First-principles data

| Formula | Symmetry | Theory | Average volume per atom [Å3/atom] | experiment |
|---|---|---|---|---|
| CsGaO2 | C2/m | GGA-PBEsol | 14.5 | - |
| MgAs4 | P21/c | PET-OMat-S (machine-learned potential) | 24.1 | MgAs4 (P41212): volume = 22.91 Å³/atom (diffraction) |